Ca3Fe2Si3O12 (Ia-3d) / DFT (r2SCAN) / volume 11.0 Å³ per atom; vs experiment: volume = 10.96 Å³/atom (diffraction)
rock-salt lanthanum monoantimonide (Fm-3m) / HSE06+D3 / calculated band gap 0.00 eV; vs experiment: band gap = 0 eV (NaCl type, a metal, no gap)